Cs3BiSbBr9 in P3m1, +2.4% uniaxial strain along [1-100]
functional: PET-OMAD-S (machine-learned potential)
volume: 37.8 Å³ per atom

cubic Ag₂O in Pn3̄m, No. 224, pressure: 2 GPa
functional: PBEsol
volume: 17.3 Å³ per atom
observed: Ag2O (Pn-3m) at ambient pressure: volume = 17.50 Å³/atom (diffraction)